Computed values

- InGaPAs (space group Pm), under biaxial strain of -1.2% in the (100) plane: DFT (LDA) energy relative to the unstrained cell 2.366 meV/atom, mean in-plane stress, positive in tension -1.335 GPa
- Cs3ScCl6 (space group Fm-3m): AM05 volume 38 Å³/atom; vs measured: volume 34.44 Å³/atom (293 K, diffraction)